Formula; Space group; Case; Theory; Result; lab value
NaSbSe2; R-3m; on the lattice of NaAsSe2; r2SCAN meta-GGA; computed band gap 1.09 eV; unstrained NaSbSe2 (Fm-3m): band gap = 1.3 eV (298 K, approximate)
rutile NbO2; P42/mnm; at 2 GPa; SevenNet-l3i5 (machine-learned potential); volume 12.1 Å³/atom; NbO2 (I41/a) at ambient pressure: volume = 11.72 Å³/atom (diffraction)